DFT results

Formula & Symmetry & System & Functional & Remark & Result & measured \\
\hline
Si3C2Ge & Cm & +1.5% biaxial strain in the (001) plane, other dimensions held & GFN1-xTB (tight binding) & - & calculated smallest direct gap 0.893 eV & - \\
AgScF4 & P4/mmm & at 16 GPa & PBEsol & - & volume 14 Å³ per atom & - \\
rock-salt NaCl & Fm$\bar{3}$m & - & PBE0 & - & calculated smallest direct gap 7.329 eV & band gap = 8.5 eV (rock-salt, approximate) \\
L10 FeNi & - & - & LDA & - & magnetic moment 1.6 μB per atom & FeNi (alloy, Fm-3m): saturation moment per atom = 1.64 μB (magnetic induction) \\
SnSi$_2$CGe$_2$ & P3m1 & uniaxial strain ε = -3% along [0001] & r2SCAN & - & calculated band gap 0.0 eV & - \\
ordered Sr$_{0.5}$Ca$_{0.5}$F$_2$ & R$\bar{3}$m & +3% (0001) biaxial strain & PET-OMAD-S (machine-learned potential) & without LO-TO splitting & highest zone-center phonon 322 cm⁻¹ & - \\
Pt$_3$SnS$_4$Se$_4$ & P2/m & - & HSE06@PBE & - & calculated band gap 0.6 eV & - \\
Al$_8$C$_3$Ge$_3$ & C2/m & - & SevenNet-0 (machine-learned potential) & doubtful: it relaxed to a cell whose proportions differ from the given one's by over 8% & lowest optical phonon at the zone centre (negative if imaginary) 38.83 cm⁻¹ & - \\
ordered GaP$_{0.5}$As$_{0.5}$ & P3m1 & +1.5% (0001) biaxial strain & GLLB-SC & - & calculated band gap 1.6 eV & unstrained GaP0.5As0.5 (alloy, F-43m): band gap = 2.0 eV (300 K) \\
Na2TeO3 & Pma2 & +1.5% uniaxial strain along [100] & RPBE & - & hole mass (harmonic mean over directions) 1.855 m_e & - \\
Fe$_4$O$_3$S$_3$ & R32 & - & PBE & not the ground state; doubtful: the run may have ended in a false, metastable or unconverged electronic or spin state & density of states within about 0.2 eV of the Fermi level 0.865 states/eV per atom; spin polarisation near the Fermi level -6.41 %; largest spin moment on one atom 3.345 μB & - \\
PbCu$_2$GeS$_4$ & I$\bar{4}$ & -1.2% (001) biaxial strain & PBEsol & - & lowest optical phonon at the zone centre (negative if imaginary) 29.97 cm⁻¹ & - \\
BiCdBaF & P4/nmm & uniaxial strain ε = +2% along [001] & r2SCAN & - & lowest optical phonon at the zone centre (negative if imaginary) 36.62 cm⁻¹ & - \\
BiNi$_2$Y$_2$Sb & R3m & +3% (0001) biaxial strain & PET-OMat-S (machine-learned potential) & - & energy relative to the unstrained cell 18.71 meV/atom; mean in-plane stress, positive in tension 4.338 GPa & - \\
ordered Mg$_{0.375}$Zn$_{0.625}$Te & Pm & - & r2SCAN & - & hole mass (harmonic mean over directions) 0.414 m_e & - \\
LuRhCo & Imma & +3% biaxial strain in the (001) plane & PW91 & - & magnetic moment 0.4 μB per atom & - \\
lithium antimonide & Pm$\bar{3}$m & - & LDA & - & formation energy -0.5 eV per atom & - \\
BaCaTi2O6 & P4/mmm & - & PBEsol & - & electron effective mass 0.56 electron masses & - \\
rhodium sesquisulfide & R$\bar{3}$c & at 1.5 GPa & PBE & - & change in volume -1.026 % & - \\
Nb$_2$HfSi$_6$ & C222 & - & LAK & doubtful: it includes the strain energy of another functional's geometry & formation energy -0.4 eV per atom & - \\
ordered ZnTe$_{0.25}$Se$_{0.75}$ & P$\bar{4}$3m & - & Stillinger-Weber (force field) & - & lowest optical phonon at the zone centre (negative if imaginary) 106.6 cm⁻¹ & - \\
SnHf$_2$GeO$_8$ & Cmmm & +0.75% (010) biaxial strain & r2SCAN & - & longest distance from Hf to its first shell of neighbours 2.085 Å & - \\
NbCrC$_2$ & R$\bar{3}$m & - & PBE & - & density of states within about 0.2 eV of the Fermi level 0.523 states/eV per atom; mean Fermi velocity 3.725 10⁵ m/s; spin polarisation near the Fermi level 29.25 %; largest spin moment on one atom 1.843 μB & - \\
ordered Si$_{0.5}$Ge$_{0.5}$ & Cm & under +4.5% shear between [010] and [001] & r2SCAN & - & calculated smallest direct gap 1.096 eV & - \\